We ran HSE06@PBE on Ba1 I2 Li4 Se2 (P4/mmm, tetragonal) and found that its calculated direct gap E_g,dir is 2.306 eV. We ran DFT-PBEsol on B4 Fe5 Mn5 Si2 (Cm, monoclinic) (-1% equibiaxial strain in (001)) and found that its average volume per atom is 9.4 Å3/atom. When ordered Si0.5Ge0.5 (Pmma, orthorhombic) (+1.2% equibiaxial strain in (100)) is calculated with Tersoff (force field), the average volume per atom is 21.6 Å3/atom. We ran PET-OMat-S (machine-learned potential) on Au2 In1 Sb1 (P21/m, monoclinic) and found that its average volume per atom is 23.1 Å3/atom. When ScInGa2O6 (R3) (+0.75% biaxial strain in the (0001) plane) is calculated with DFT-PBEsol, the effective mass of electrons is 0.29 m_0. When Zn5SSe2Te2 (R3m) (+1.2% uniaxial strain along [11-20]) is calculated with Stillinger-Weber (force field), the average volume per atom is 24.7 Å3/atom. We ran DFT-PBE on Al1 Bi2 O6 Sc1 (R3, rhombohedral) (remark: doubtful) and found that its m_h* (harmonic average over directions) is 2.054 m_0. We ran DFT-r2SCAN on Fe1 O3 Sb1 (R3c, rhombohedral) and found that its highest spin magnetic moment among all atomic sites is 3.964 μB. When ordered TiSnS3.5Se0.5 (P3m1, trigonal) is calculated with PBE+D3(BJ), the lattice parameter along the a axis is 3.541 Å, the c-axis lattice parameter is 23.17 Å, the ρ is 4.202 g/cm³, the nearest-neighbor distance averaged over all atoms is 2.506 Å, the shortest Ti–neighbor distance in the first coordination shell is 2.419 Å and the longest center-to-vertex distance in the Ti coordination polyhedron is 2.592 Å. We ran PBE+U on Mn5NiO8 (P1) and found that its lattice parameter along the a axis is 6.030 Å, its unit cell dimension b is 6.039 Å and its c-axis lattice parameter is 6.046 Å. We ran SevenNet-l3i5 (machine-learned potential) on ordered Cs3SI0.5Cl0.5 (P-6m2, hexagonal) and found that its ΔE_f is -1.19 eV/atom. We ran WC on AgInO2 (R-3m) (at 20 GPa) (remark: doubtful) and found that its D(E) averaged from about 0.2 eV below to about 0.2 eV above E_F is 0.093 states/eV per atom. We ran HSE06@PBE on KLaSn2O6 (P4/mmm) (-3% uniaxial strain along [001]) and found that its calculated band-gap energy is 3.43 eV. We ran DFT-PBE on La1 Li1 O6 Ru2 (P4/mmm, tetragonal) and found that its D(E) averaged from about 0.2 eV below to about 0.2 eV above E_F is 0.679 states/eV per atom, its spin polarisation near the Fermi level is 14.94 % and its highest spin magnetic moment among all atomic sites is 0.341 μB. When CaTlInN2 (Cm) is calculated with PET-OMat-S (machine-learned potential) (remark: without LO-TO splitting), the highest Γ-point phonon frequency is 515 cm-1. We ran mBJ on chalcopyrite CdGeP2 and found that its calculated band-gap energy is 1.69 eV. In experiments on it, the band gap is 1.8 eV. When Cs2 O3 Pb1 (Cmc21, orthorhombic) (at a pressure of 4 GPa) is calculated with TPSS, the calculated direct gap E_g,dir is 1.820 eV. We ran rSCAN on a two-dimensional crystal of Pb1 Se1 and found that its IP is 4.68 eV. When ordered GaTe0.375Se0.375S0.25 (Pm, monoclinic) (+6.75% [100]/[010] shear strain) is calculated with HSE06@PBE, the calculated band-gap energy is 1.11 eV. We ran DFT-PBE on Sr3As4 (Fdd2) and found that its ΔE_f is -0.96 eV/atom. We ran HSE06@PBE on GaAl7As4Sb4 (Cm) (+3% biaxial strain in the (100) plane) and found that its calculated band-gap energy is 0.88 eV. We ran PBE+D3 on Cs3 Sb1 (Fm-3m, cubic) (at a pressure of 2 GPa) and found that its effective mass of electrons is 0.39 m_0. We ran DFT-PBEsol on Bi2 Ge2 Se1 Te4 (Cm, monoclinic) and found that its ρ is 6.979 g/cm³, its nearest-neighbor distance averaged over all atoms is 2.819 Å, its lattice parameter along the a axis is 13.36 Å, its unit cell dimension b is 6.055 Å, its c-axis lattice parameter is 9.512 Å and its angle β between the conventional lattice vectors a and c is 134.6 °. When Ag2 F13 Na3 V2 (C2/m, monoclinic) is calculated with DFT-r2SCAN, the magnetization M is 0.10 μB per atom.